Calculated properties

- rhombohedral RbPbCl₃ in R3̄, (112̄0) plane strained biaxially by -0.8%: PBEsol calculated band gap E_g 3.56 eV
- tetragonal Ti₂W₂N₃ in I4/mmm: AM05 calculated band gap E_g 0.00 eV
- rhombohedral Au₂RuBr₆ in R3̄: r2SCAN+rVV10 calculated band gap E_g 0.00 eV
- Pt5SSe8Te in P3m1, +2% biaxial strain in the (0001) plane: r2SCAN+D3(BJ) calculated band gap E_g 0.00 eV
- CdClI in C2/m: DD-PBE0 calculated band gap E_g 4.02 eV
- trigonal Ga₂Al₂NP₃ in P3m1, uniaxial strain ∥ [0001]: +3%, transverse dimensions constant: HSE06 calculated band gap E_g 0.66 eV
- orthorhombic PbTaNO₂ in Imma: HSE06 calculated band gap E_g 1.79 eV
- monoclinic As₆S₂Te₇ in C2/m, same cell size and shape as Sb₆S₂Te₇: HSE06+D3(BJ) calculated band gap E_g 0.44 eV
- tetragonal Ir₃CuAl₄ in I4/mmm, I4/mmm ordering, 50% unlike pairs: PBEsol calculated band gap E_g 0.00 eV
- monoclinic Ti₂W₃Ni in C2: AM05 calculated band gap E_g 0.00 eV
- rhombohedral Sb₂Se₂Te in R3̄m, uniaxially strained by +1% along [0001]: B3LYP+SOC calculated band gap E_g 1.03 eV
- rhombohedral Mo₂CoPtAl₈ in R3, (101̄0) plane strained biaxially by -4.5%: PBEsol calculated band gap E_g 0.00 eV
- SrAg2GeS4 in Pmn21, +1.5% biaxial strain in the (100) plane: HSE06 calculated band gap E_g 2.51 eV [observed: unstrained SrAg2GeS4 (tetragonal Ag2BaGeS4 type, I-42m): band gap 1.73 eV (powder, diffuse reflectance)]
- YTiPd6 in Pmm2, on the lattice of YTiAu6: LDA calculated band gap E_g 0.00 eV
- ZrTiO4 in I-4m2: PBEsol+U calculated band gap E_g 2.60 eV [observed: ZrTiO4 (alloy, Pbcn): band gap 3.65 eV (diffuse reflectance at room temperature)]
- rhombohedral GdAlH₆ in R3̄m: PBEsol+U+SOC calculated band gap E_g 1.65 eV
- rhombohedral Sc₂Rh₄ZnAl in R3̄m: HSE06 calculated band gap E_g 0.00 eV
- chalcopyrite-type ZnSnSb₂, uniaxially strained by +2.4% along [110]: HSE06 calculated band gap E_g 0.37 eV [observed: unstrained ZnSnSb2 (I-42d): band gap 0.4 eV]
- orthorhombic Pt₂Ni₃IrAl₆ in Amm2: r2SCAN calculated band gap E_g 0.00 eV
- rhombohedral Zn₂SnSiO₆ in R3: HISS calculated band gap E_g 5.46 eV
- monoclinic Hg₂SnSiP₄ in C2: GW (G0W0@HSE06) calculated band gap E_g 1.24 eV
- monoclinic Sr₂CoIn₂O₆ in C2/m: HSE06 calculated band gap E_g 1.53 eV
- monoclinic C₁₀H₈N₆ in P2₁/c: SCAN0 calculated band gap E_g 4.87 eV
- K2NiF4-type Sr₂VO₄, (001) plane strained biaxially by +1.5%: PBEsol calculated band gap E_g 0.00 eV [observed: Sr2VO4 (I4/mmm): band gap 0.2 eV (film, optical conductivity)]
- KBrI6 in R-3m: HSE06 calculated band gap E_g 1.93 eV
- tetragonal LaFeSi in P4/nmm, +3% biaxial strain in (100), no Poisson relaxation: HSE06 calculated band gap E_g 0.00 eV
- triclinic Ba₂Au₄Sn₂SeS₅Te₂ in P1, same cell size and shape as Ba₂Ag₄Sn₂SeS₅Te₂: M06-SX calculated band gap E_g 1.01 eV
- orthorhombic La₃LuBiSb₃ in Amm2, +1.5% biaxial strain in (001), no Poisson relaxation: HSE06 calculated band gap E_g 0.00 eV
- triclinic Sr₂MgMoO₆ in P1̄: HSE06 calculated band gap E_g 3.60 eV [observed: optical gap 2.7 eV (at room temperature, from the onset of optical absorption)]
- trigonal TaSiGe in P3₁12: HSE06 calculated band gap E_g 0.00 eV [observed: TaSiGe (phase not stated): band gap 0 eV (metallic, no gap)]
- WPd4 in I4/m, on the lattice of WNi4: HSE06 calculated band gap E_g 0.00 eV
- CSe2 in Cmce: TPSS calculated band gap E_g 1.96 eV